Calculated properties

According to PET-OMat-S+D3(BJ) (machine-learned potential), ferroelectric LiNbO3 (R3c) has a volume per atom of 11 Å³/atom. In experiments on it, the volume is 10.63 Å³/atom (293 K, diffraction).
At the SevenNet-l3i5 (machine-learned potential) level, TiVMnFe (P4mm) shows a volume per atom of 13 Å³/atom.
At the HSE06+D3(BJ) level, rock salt LiF shows a theoretical bandgap energy of 11.6 eV. As measured, LiF (Fm-3m) has a band gap of 14.2 eV (single crystal, direct).
At the MACE-MPA-0 (machine-learned potential) level, NbTaY2O8 (P1) shows a K0 of 145 GPa.
At the PBE level, the (11-20) surface plane of Nb2BP (P63/mmc) (6.7-Å-thick slab) shows a WF of 4.2 eV.
At the PBE level, the (100) surface of TiNiSi2 (Pmn21) (7.6 Å film) shows a WF of 4.3 eV.
According to PBEsol, a neutral W vacancy defect (v_W) in WTaN2 (P-6m2) (supercell size: 36 atoms) has a near-Fermi-level density of states (DOS, window half-width ≈ 0.4 eV) of 0.192 states/eV per atom.
At the PBE level, a (11-20) slab of Al3NiPt (~8 Å thick, outermost Al replaced by Co) shows a WF of 4.6 eV.